First-principles data

formula & symmetry & system & functional & remark & result & experimental value \\
\hline
Ge$_6$Si & P1, No. 1 & Ge-site Sb (site 1 of 12), substitution level 1/24 & DFT (LDA) & - & theoretical width of the largest electronic gap close to E$_F$ 0.267 eV; theoretical HOMO-LUMO energy gap ΔE$_{HL}$ 0.000 eV & - \\
Ta$_3$Nb$_3$C$_4$N$_2$ & Pm, No. 6 & - & MACE-MPA-0 (machine-learned potential) & - & V/N 12.0 Å3/atom & - \\
fcc nickel & - & (111) slab, 10.2 Å thick & DFT-PBE & - & mean NN distance 2.470 Å; separation of the film's two opposite outermost atomic planes 8.064 Å; minimum atomic pair distance r$_{min}$ 2.466 Å & - \\
BiSb$_3$Se$_2$Te$_4$ & - & neutral Se vacancy defect (next to 1 Bi and 5 Sb) in a sheet, 20-atom supercell & HSEsol & - & theoretical HOMO-LUMO energy gap ΔE$_{HL}$ 0.523 eV & - \\
fluorite-type strontium dichloride & Fm-3m, No. 225 & (111) slab, 16.0 Å thick & DFT-PBEsol & - & IP 7.23 eV & - \\
ThRh$_3$ & Pm-3m, No. 221 & - & LDA+SOC & - & electronic DOS in a window of about ±0.4 eV centered on the Fermi energy 0.975 states/eV per atom & - \\
Ba$_2$ZnO$_3$ & C2/c, No. 15 & - & DFT-PBEsol & - & V/N 17.0 Å3/atom & volume = 17.36 Å³/atom (diffraction) \\
InGaS$_3$ & R32, No. 155 & - & PET-MAD-S 1.6 (machine-learned potential) & - & C$_{44}$ 18.48 GPa & - \\
Sn$_5$Ge$_3$ & P-43m, No. 215 & - & PET-MAD-S 1.6 (machine-learned potential) & - & alloy formation energy referenced to the Fd-3m phases of germanium and tin 35.15 meV atom⁻¹ & - \\
α-quartz silicon(IV) oxide & - & (0001) slab, 5.5 Å thick & DFT-PBE & - & theoretical electronic band gap 3.42 eV & bulk SiO2 (quartz, P3121): band gap = 9.0 eV (approximate) \\
InBiSb$_2$Te$_6$ & - & two-dimensional crystal & DFT-HSE06 & - & theoretical electronic band gap 0.80 eV & - \\
Cd$_3$ZnSe$_4$ & P-43m, No. 215 & Se-site Sb, substitution level 1/16 & PET-OMat-S (machine-learned potential) & - & ΔE$_{sub}$ 1.99 eV & - \\
MgInGaO$_4$ & Imma, No. 74 & - & HSE06@PBE & - & theoretical electronic band gap 3.56 eV & - \\
Cu$_3$Al$_5$ & Pmm2, No. 25 & neutral Al vacancy defect (site 2 of 4), 32-atom supercell & DFT-PBE & - & avg. 1NN radial relaxation around the defect (+ outward, − inward) -0.052 Å; maximum host-atom displacement 0.396 Å & - \\
SnGeO4 & P21/c & - & MACE-MPA-0 (machine-learned potential) & - & formation energy -1.65 eV atom⁻¹ & - \\
zinc-blende gallium bismide & - & neutral Bi-on-Ga antisite, 32-atom simulation cell, Ga-rich chemical potentials & DFT-PBE & - & defect formation energy 0.89 eV & - \\
Ba2AlAs & - & (010) film, about 8 Å thick (on the ordered crystal's own axes), with Ga for the outermost Al & DFT-PBE & - & electronic DOS in a window of about ±0.2 eV centered on the Fermi energy 0.988 states/eV per atom & - \\
HfSiC$_2$ & P3m1, No. 156 & (11-20) slab, 8.3 Å thick & DFT-PBE & - & IP 3.87 eV & - \\
L12 ScIr$_3$ & - & - & DFT-PBEsol & - & lattice parameter a 3.895 Å; density 17.46 g/cm^3; mean NN distance 2.755 Å; minimum atomic pair distance r$_{min}$ 2.755 Å & - \\
GaAlNP & Cm & (010) surface, 3.5 Å film & HSE06@PBE & - & IP 6.43 eV & - \\
sulvanite-type copper tantalum sulfide & - & Cu-site Co, substitution level 1/12 & DFT-PBEsol & - & ΔE$_{sub}$ 0.69 eV & - \\
HgTi$_3$ & Pm-3m, No. 221 & Hg-site Cd, substitution level 1/8 & DFT-PBEsol & - & electronic DOS in a window of about ±0.4 eV centered on the Fermi energy 1.288 states/eV per atom & - \\
Cd3HgS3Se & P3m1 & neutral Hg vacancy, 32-atom cell, from the pure elements & DFT-r2SCAN & doubtful & defect formation energy 2.80 eV & - \\
GeSiN$_2$O & P2$_1$, No. 4 & (001) slab, 19.3 Å thick & HSE06@PBE & - & E$_{vac}$ − E$_{CBM}$ 3.21 eV & - \\